Simulation summary

FeRu4In5 in P4/mmm, at 10 GPa / MS-PBEl / computed band gap 0.00 eV
CdSiP2 chalcopyrite, -1.6% uniaxial strain along [110] / HSE06 hybrid DFT / computed band gap 2.08 eV; vs experiment: unstrained CdSiP2 (I-42d): band gap 2.2 eV
monoclinic Lu6Se5 in No. 12 / r2SCAN+D3(BJ)-ATM / computed band gap 0.00 eV
rhombohedral Ga4InN2As3 in No. 160, -2.4% uniaxial strain along [11-20] / PBEsol+D3 / computed band gap 0.00 eV
orthorhombic SnInAu6 in No. 65, +0.75% shear strain between [100] and [010] / r2SCAN-L / computed band gap 0.00 eV
orthorhombic IrOBr in No. 59 / HISS / computed band gap 2.49 eV
cubic Cu3Mo in No. 225, on the lattice of TiCu3 / DFT-LDA / computed band gap 0.00 eV
shandite-type In2Ni3Se2, +2% biaxial strain in the (0001) plane, other dimensions held / DFT (PBEsol) / computed band gap 0.00 eV
PbSnZnSe3 in P3m1 / DFT (PBEsol) / computed band gap 0.23 eV
hexagonal AlScZn4O7 in No. 194 / r2SCAN meta-GGA / computed band gap 2.40 eV
monoclinic C6H3F3 in No. 15, at 1.5 GPa / HSE06+D3(BJ) / computed band gap 5.50 eV
triclinic As4SeO7 in No. 2, on the lattice of P4SeO7 / HSE06+D3(BJ) / computed band gap 2.87 eV
SnPb2Se3 in P-3m1 / r2SCAN meta-GGA / computed band gap 0.28 eV; vs experiment: SnPb2Se3 (alloy, Fm-3m): band gap 0.1 eV (film, doped, 2 K, infrared Landau-level magneto-spectroscopy)
In4SiO8 in C2/m, at 16 GPa / WC / computed band gap 1.25 eV
trigonal PbIn4 in No. 164 / HSE06 hybrid DFT / computed band gap 0.00 eV
trigonal SnHfZrS6 in No. 156 / rev-vdW-DF2 / computed band gap 0.83 eV